{"formula": "rhombohedral MgBi2Te4", "sg": "R-3m, no. 166", "xc": "r²SCAN+D3(BJ)", "elastic constant C13 [GPa]": 19.80, "elastic constant C33 [GPa]": 39.22, "elastic constant C44 [GPa]": 19.32, "Poisson's ratio (Hill average)": 0.252}
{"formula": "tetragonal NbCo3Si2", "sg": "P4/mmm, no. 123", "xc": "r2SCAN meta-GGA", "remark": "doubtful: it includes the strain energy of another functional's geometry", "formation energy [eV/atom]": -0.4}
{"formula": "monoclinic ZnInGeAs3", "sg": "Cm, no. 8", "xc": "optB88-vdW", "remark": "doubtful: it includes the strain energy of another functional's geometry", "formation energy [eV/atom]": -0.1}
{"formula": "K2O", "sg": "Pnma", "xc": "BEEF-vdW", "bulk modulus [GPa]": 22}
{"formula": "15R-silicon carbide", "xc": "AK13", "electron effective mass [m_e]": 0.39, "measured": "electron mass = 1 m_e (15R)"}
{"formula": "rhombohedral silver bismuth sulfide", "sg": "R3m, no. 160", "xc": "PET-MAD-S 1.6 (machine-learned potential)", "volume [Å³/atom]": 27, "measured": "AgBiS2 (P-3m1): volume = 22.79 Å³/atom (diffraction)"}
{"formula": "triclinic C10H10Br2N2", "sg": "P-1, no. 2", "case": "pressure: 2 GPa", "xc": "r²SCAN+D3(BJ)", "calculated band gap [eV]": 1.3}
{"formula": "tetragonal Rb5AgO2Se", "sg": "P4/mmm, no. 123", "xc": "DD-r²SCANH", "calculated smallest direct gap [eV]": 3.692}
{"formula": "Ag3TlTiS4", "sg": "P-43m", "xc": "PET-OMAD-S (machine-learned potential)", "remark": "without LO-TO splitting", "highest zone-center phonon [cm-1]": 391}
{"formula": "tetragonal RbMg4Sb3", "sg": "P4/mmm, no. 123", "case": "uniaxial strain ε = +1% along [001]", "xc": "PBE0", "energy relative to the unstrained cell [meV/atom]": 0.379, "uniaxial stress, positive in tension [GPa]": 0.310}
{"formula": "rhombohedral aluminum telluride", "sg": "R-3c, no. 167", "xc": "PET-MAD-S 1.6 (machine-learned potential)", "volume [Å³/atom]": 27}
{"formula": "CSe2", "sg": "P-3m1", "xc": "MACE-MPA-0 (machine-learned potential)", "remark": "doubtful: it includes the strain energy of another functional's geometry", "energy relative to the R-3c structure [meV/atom]": 724.9}